Calculated properties

When PtAl4Pb (space group P4/mmm) is calculated with DFT-LDA, the DOS within ~0.2 eV of E_F is 0.282 states/eV per atom.

We ran optPBE-vdW on Rh3Zn2 (space group R-3m, No. 166) and found that its DOS within ~0.2 eV of E_F is 1.089 states/eV per atom.

When C12H12Br2Cl2CuN2 (space group P-1, No. 2) (+1.5% biaxial strain in the (001) plane) is calculated with HSE06+D3, the d_max from H to its first coordination shell is 1.093 Å.

As measured, Co3Mo (P63/mmc) has a formation enthalpy of -21.2 kJ/mol (298 K, solid-electrolyte emf data). When D019 Co3Mo is calculated with TPSS, the formation energy from the elements is -0.06 eV/atom.

When LuTeF (space group Cmcm) is calculated with PET-MAD-S 1.6+D3(BJ) (machine-learned potential) (remark: without LO-TO splitting), the top zone-centre optical mode is 454 cm^-1.

We ran rev-vdW-DF2 on Ge3Bi2Se6 (space group R3m, No. 160) and found that its DOS within ~0.4 eV of E_F is 0.211 states/eV per atom.

We ran OFR2 on Fe7Ru (space group Fm-3m) (remark: doubtful: it includes the strain energy of another functional's geometry) and found that its formation energy from the elements is 0.25 eV/atom.

When RbInP (space group C2/m, No. 12) is calculated with DFT-LDA, the formation energy from the elements is -0.47 eV/atom.

We ran DFT (PBEsol) on CaLa2Zn6 (space group P6/mmm, No. 191) and found that its DOS within ~0.2 eV of E_F is 0.787 states/eV per atom.

We ran SevenNet-l3i5 (machine-learned potential) on V3GeSi5 (space group I4mm, No. 107) and found that its elastic constant C44 is 97.31 GPa and its Poisson's ratio (Hill) is 0.345.

We ran PET-OMAD-S (machine-learned potential) on Mo2ZnC (space group R-3m, No. 166) and found that its elastic constant C44 is 63.67 GPa, its Poisson's ratio (Hill) is 0.316, its polycrystalline longitudinal elastic wave velocity v_l is 5.588 km s⁻¹, its transverse sound velocity v_t of the polycrystalline aggregate is 2.900 km s⁻¹ and its Debye temperature Θ_D from the average sound velocity is 410.6 K.

When TaCr5 (space group Cmmm, No. 65) is calculated with r2SCAN meta-GGA (remark: doubtful: a missing or small moment may come from starting with too little spin, or none), the formation energy from the elements is 0.29 eV/atom.

When Bi2TeO6 (space group Cmce, No. 64) (-2% biaxial strain in the (100) plane) is calculated with HSE06 hybrid DFT, the calculated direct band gap is 2.897 eV.

When Zr3Ta2AlC2 (space group P3m1, No. 156) is calculated with PET-OMat-S (machine-learned potential) (remark: without LO-TO splitting), the top zone-centre optical mode is 609 cm^-1.

When NdZnAl (space group P-62m) is calculated with r2SCAN meta-GGA (remark: doubtful: it includes the strain energy of another functional's geometry), the formation energy from the elements is -0.43 eV/atom.

When Mg3Hg2Se5 (space group I-4m2, No. 119) (+1.5% biaxial strain in the (001) plane, other dimensions held) is calculated with MACE-MPA-0 (machine-learned potential), the strain energy is 3.459 meV/atom and the mean in-plane normal stress in the tension-positive convention is 1.248 GPa.